MgHg4STe4 (I-4m2), at 6 GPa | MGGAC | calculated Eg (direct) 1.145 eV
CsKS (R-3m), on the lattice of CsRbS | SCAN | calculated Eg (direct) 2.459 eV
HfO2 (P42/nmc) | N12-SX | calculated Eg (direct) 6.707 eV [experimental value: HfO2 (monoclinic, P21/c): smallest direct gap = 5.61 eV (powder, 300 K, diffuse reflectance)]
In2Ga5Sb7 (R3m) | hybrid DFT (HSE06) | calculated Eg (direct) 0.269 eV